WSTe, sheet, biaxial in-plane strain ε = -1% by PET-MAD-S 1.6+D3(BJ) (machine-learned potential) (remark: without LO-TO splitting) => highest phonon wavenumber at q = 0 (without LO–TO splitting) 386 cm^-1
cubic perovskite CaCsCl<sub>3</sub>, (110) plane strained biaxially by +1.5% by PET-MAD-S 1.6+D3(BJ) (machine-learned potential) (remark: without LO-TO splitting) => highest phonon wavenumber at q = 0 (without LO–TO splitting) 281 cm^-1
Bi<sub>2</sub>O<sub>2</sub>Se (I4/mmm, No. 139) by MACE-MPA-0+D3(BJ) (machine-learned potential) (remark: without LO-TO splitting) => highest phonon wavenumber at q = 0 (without LO–TO splitting) 430 cm^-1
GeSi<sub>5</sub> (P2/m, No. 10), external pressure of 1 GPa by SevenNet-0 (machine-learned potential) (remark: without LO-TO splitting) => highest phonon wavenumber at q = 0 (without LO–TO splitting) 409 cm^-1
ZnHgPb<sub>6</sub>Te<sub>8</sub> (P2/m, No. 10) by GFN1-xTB (tight binding) (remark: without LO-TO splitting) => highest phonon wavenumber at q = 0 (without LO–TO splitting) 170 cm^-1
TaHgO<sub>3</sub> (Pm-3m, No. 221) by vdW-DF (remark: without LO-TO splitting) => highest phonon wavenumber at q = 0 (without LO–TO splitting) 438 cm^-1
InBr (Cmcm, No. 63), -1% axial strain in the [100] direction by LDA (remark: without LO-TO splitting) => highest phonon wavenumber at q = 0 (without LO–TO splitting) 109 cm^-1
AsNbS<sub>4</sub> (I-4, No. 82) by PBEsol (remark: without LO-TO splitting) => highest phonon wavenumber at q = 0 (without LO–TO splitting) 391 cm^-1
BN (F-43m), +1% biaxial strain in the (001) plane by PBE (remark: without LO-TO splitting) => highest phonon wavenumber at q = 0 (without LO–TO splitting) 1013 cm^-1 [measured: unstrained BN (zinc blende, F-43m): highest zone-centre phonon 1055 cm⁻¹ (UV Raman)]
TiZrBa<sub>2</sub>O<sub>6</sub> (Amm2, No. 38), (100) plane strained biaxially by -1% by PET-MAD-S 1.6+D3(BJ) (machine-learned potential) (remark: without LO-TO splitting) => highest phonon wavenumber at q = 0 (without LO–TO splitting) 690 cm^-1
Zn2HfSnO6 (R3) by SevenNet-0 (machine-learned potential) (remark: without LO-TO splitting) => highest phonon wavenumber at q = 0 (without LO–TO splitting) 686 cm^-1
Ag4NBr (P-43m) by PBEsol (remark: without LO-TO splitting) => highest phonon wavenumber at q = 0 (without LO–TO splitting) 588 cm^-1